DFT results

trigonal tellurium, Se at a substitutional site, 1 of 27 replaced / PBE+D3(BJ) / lattice constant a 4.347 Å / lattice constant c 5.939 Å / mean distance from the doped site to its 2 nearest neighbours 2.688 Å / change in volume per atom -1.261 %
GaYO3 (R-3c) / DFT (r2SCAN) / lattice constant a 5.425 Å / lattice constant c 12.89 Å / density 6.264 g/cm³ / mean distance to the nearest neighbour 2.014 Å / mean distance from Y to its 3 nearest neighbours 2.216 Å
GeSc<sub>2</sub>Sb<sub>2</sub>Te<sub>7</sub> (P3m1, #156) / rVV10 / lattice constant a 4.276 Å / lattice constant c 23.94 Å
ordered Sn<sub>0.5</sub>Ge<sub>0.5</sub>O<sub>2</sub> (Cmmm, #65) / DFT-PBEsol / lattice constant a 6.450 Å / lattice constant b 6.562 Å / lattice constant c 3.061 Å
rock salt scandium monoselenide (Fm-3m, #225) / DFT-PBE / lattice constant a 5.469 Å / density 5.033 g/cm³ / mean distance to the nearest neighbour 2.734 Å / shortest distance between two atoms 2.734 Å [experiment: a = 5.437 Å (diffraction)]
AlBN<sub>2</sub> (Cm, #8) / PBE+D3(BJ) / lattice constant a 9.362 Å / lattice constant b 2.809 Å / lattice constant c 8.103 Å
δ′-Ti2N (I41/amd), H substituting for N, 1 in 10 / DFT-PBE / lattice constant a 4.143 Å / lattice constant c 8.831 Å / mean distance from the doped site to its 6 nearest neighbours 2.097 Å / change in volume per atom -0.635 %
GeSi<sub>5</sub> (C2/m, #12) / DFT-PBEsol / lattice constant a 6.678 Å / lattice constant b 11.57 Å / lattice constant c 6.375 Å
SnSSe (Imma, #74) / DFT (r2SCAN) / lattice constant a 7.470 Å / lattice constant b 7.691 Å / lattice constant c 10.62 Å / density 5.000 g/cm³ / mean distance to the nearest neighbour 2.630 Å / shortest distance between two atoms 2.592 Å
chromium silicon tritelluride (R-3, #148) / rVV10 / lattice constant a 6.896 Å / lattice constant c 20.71 Å / density 5.407 g/cm³ / mean distance to the nearest neighbour 2.560 Å / mean spacing of the layers 6.902 Å [experiment: a = 6.76, c = 20.67 Å (rhombohedral layered, hexagonal setting, X-ray diffraction), density = 5.621 g/cm³ (hexagonal, calculated from X-ray cell)]
ilmenite-type MgGeO3 (R-3) / DFT (LDA) / lattice constant a 4.919 Å / lattice constant c 13.60 Å / density 5.065 g/cm³ / mean distance to the nearest neighbour 1.887 Å / mean distance from Ge to its 6 nearest neighbours 1.901 Å [experiment: a = 4.937, c = 13.741 Å (298 K, X-ray powder diffraction), density = 4.97 g/cm³ (ilmenite)]
hcp zinc metal / DFT-PBE / lattice constant a 2.656 Å / lattice constant c 4.902 Å / density 7.249 g/cm³ / mean distance to the nearest neighbour 2.656 Å / shortest distance between two atoms 2.656 Å [experiment: a = 2.665, c = 4.946 Å (hexagonal), density = 7.144 g/cm³ (polycrystal, 296 K, pure, soft, cast)]